PBEsol gives HgF2 (Fm-3m) (at 10 GPa) an a-axis length of 5.403 angstrom, a density ρ of 10.05 g/cc, an average nearest-neighbor distance ⟨dNN⟩ of 2.340 angstrom, a shortest F–X distance (X in the first shell) of 2.340 angstrom, a maximum first-shell F–neighbour separation r_max of 2.340 angstrom and a volume change of -7.640 %. In the lab, HgF2 (fluorite type, Fm-3m) at ambient pressure shows a = 5.54 Å. PBE predicts that cubic cesium lead trichloride has a formation energy from the elements of -1.6 eV atom⁻¹. PBE gives GaInZn4O7 (P6_3/mmc) (under biaxial strain of +2.4% in the (0001) plane) an a-axis length of 3.405 angstrom, a unit-cell parameter c of 32.62 angstrom, a density ρ of 5.660 g/cc, an average nearest-neighbor distance ⟨dNN⟩ of 2.000 angstrom, a shortest O–X distance (X in the first shell) of 1.966 angstrom and a maximum first-shell O–neighbour separation r_max of 2.235 angstrom. When unstrained GaInZn4O7 (P63/mmc) is measured, a = 3.285, c = 32.906 Å (single crystal, single-crystal XRD). LDA predicts that SnTiSe4 (P2/m) (under biaxial strain of -3% in the (100) plane) has a density of electronic states g(E) within roughly 0.2 eV on either side of the Fermi level of 0.261 states/eV per atom, an energy relative to the unstrained structure of 13.01 meV/atom and an average in-plane stress (tensile positive) of -3.292 GPa.